We ran PBE+D3(BJ) on a neutral vacancy on the Al sublattice (site 2 of 3) in trigonal GaAl3N4 [P3m1, #156] (supercell of 32 atoms) (remark: doubtful: the moment doesn't fit the electron count, so bands are partly filled on this k-mesh) and found that its M_tot per cell is 1.847 Bohr magnetons and its maximum spin magnetic moment on a single atom is 0.374 Bohr magnetons.
When the (11-20) facet of hexagonal RhCo [P-6m2, #187] (film 7.9 angstroms in thickness) is calculated with LDA, the electronic density of states near the Fermi level (within about 0.2 eV) is 1.802 states/eV per atom, the spin polarization P close to the Fermi level is -19.26 % and the maximum spin magnetic moment on a single atom is 1.924 Bohr magnetons.
When a 2D sheet of trigonal chromium triiodide [P3112, #151] (2L) is calculated with PBE+D3(BJ), the mean nearest-neighbour (NN) spacing is 2.712 angstrom, the out-of-plane distance between the outermost atoms is 9.700 angstrom and the average layer spacing d_avg is 6.571 angstrom.
We ran SevenNet-l3i5 (machine-learned potential) on neutral interstitial O in α-calcium hydride (in the hydrogen-rich limit, using a cell of 48 atoms) and found that its E_f is -3.42 eV.
When Ba2NaOsO6 [Fm-3m] is calculated with r²SCAN (remark: doubtful), the electronic density of states near the Fermi level (within about 0.4 eV) is 0.335 states/eV per atom and the spin polarization P close to the Fermi level is 81.88 %.
We ran GGA-PBE on a neutral vacancy on the Ni sublattice in Ruddlesden–Popper potassium tetrafluoronickelate(II) (supercell of 28 atoms) and found that its M_tot per cell is 0.000 Bohr magnetons and its maximum spin magnetic moment on a single atom is 1.347 Bohr magnetons.
We ran GGA-PBE on the (010) surface of TaTiO4 [Cmmm] (10.2 Å film) and found that its γ_surf is 0.45 J/m^2.
When the (110) facet of zinc blende aluminum phosphide (film 9.6 angstroms in thickness) is calculated with PBE+D3, the valence band maximum below the vacuum level is 5.50 eV.
We ran optB86b-vdW on a neutral S-on-Mo antisite in TaMoS4 [P-6m2] (24-atom cell) and found that its electronic density of states near the Fermi level (within about 0.4 eV) is 0.457 states/eV per atom.
We ran LDA on a neutral Si-on-Co antisite in Co3NiSi8 [Pm-3m] (24-atom cell, from the pure elements) and found that its E_f is 3.37 eV.
When 2H-CuAlO2 [P63/mmc] is calculated with GGA-PBEsol, the V/N is 9.9 Å³/atom. As measured, it has a volume of 9.99 Å³/atom (diffraction).
When the (100) facet of orthorhombic Cd2Hg3SeTe4 [Imm2, #44] (film 4.6 angstroms in thickness) is calculated with GGA-PBE, the valence band maximum below the vacuum level is 5.30 eV.
We ran HSE on the neutral S self-interstitial in hexagonal SnSSe [P63mc, #186] (biaxial ε∥ = +1.6%, (0001) plane in the ordered lattice's basis, cell size 24 atoms) and found that its calculated largest eigenvalue gap in the neighborhood of the Fermi level is 0.660 eV and its calculated highest occupied to lowest unoccupied eigenvalue gap is 0.660 eV. Measurements on SnSSe (alloy, P-3m1) find a band gap of 1.59 eV (nanostructure, diffuse reflectance).
We ran PBE+D3(BJ) on a neutral Ti vacancy (site 2 of 2) in HfTi4Se10 [P-3m1] (45-atom cell, from the pure elements) and found that its E_f is 5.88 eV.
When the (010) facet of orthorhombic TiVO4 [Cmmm, #65] (film 12.9 angstroms in thickness) is calculated with r²SCAN, the electronic density of states near the Fermi level (within about 0.2 eV) is 0.318 states/eV per atom, the spin polarization P close to the Fermi level is 100 % and the maximum spin magnetic moment on a single atom is 0.888 Bohr magnetons.
We ran r²SCAN on a Sc dopant on a Ti site in orthorhombic TiW [Cmmm, #65] (1-in-16 replacement) (remark: doubtful: it includes the strain energy of another functional's geometry) and found that its substitution energy E_sub is 0.89 eV.